| Formula | Space group | System | Functional | Remark | Result | observed |
|---|---|---|---|---|---|---|
| Ti₄NbN₅ | No. 87 | (001)-plane biaxial strain: -1.5% | r2SCAN | - | computed bandgap 0.00 eV | - |
| Sn₂GeMgO₄ | - | sheet, ε = +1.6% along the shortest lattice translation, zero transverse strain | PBEsol | doubtful | electron affinity (EA) 2.19 eV | - |
| WCo₂Ni₂Si₇ | No. 160 | (0001)-plane biaxial strain: +0.5% | GFN1-xTB (tight binding) | doubtful: it relaxed to a cell whose proportions differ from the given one's by over 8% | E_strain 0.452 meV/atom; average in-plane normal stress (+ tensile, − compressive) 0.830 GPa | - |
| Cu2NiS3 | P-6m2 | - | r2SCAN | - | density of states within about 0.4 eV of the Fermi energy 0.479 states/eV per atom; spin polarization near the Fermi level -37.73 %; largest on-site spin moment 0.948 Bohr magnetons | - |
| ZrSiC₂ | No. 186 | - | r2SCAN | - | lattice parameter a 3.307 Å; c-axis length 11.25 Å; density ρ 4.468 g/cm3; mean distance to the closest neighbouring atom 1.974 Å; shortest bond length from C to its first coordination sphere 1.893 Å; largest C–ligand distance in the first coordination shell 2.118 Å | - |
| MgSnN₂ | No. 156 | (0001)-plane biaxial strain: -2% | WC | - | V/N 14.1 A^3/atom | - |
| yavapaiite-type BaMoP₂O₈ | - | (001)-plane biaxial strain: +0.8% | r2SCAN+rVV10 | doubtful | density of states within about 0.4 eV of the Fermi energy 0.215 states/eV per atom; spin polarization near the Fermi level 100 % | - |
| rock salt LiCl | - | under an applied pressure of 12 GPa | HSE06 | - | computed minimum direct energy gap 9.115 eV | LiCl (Fm-3m) at ambient pressure: band gap = 9.4 eV |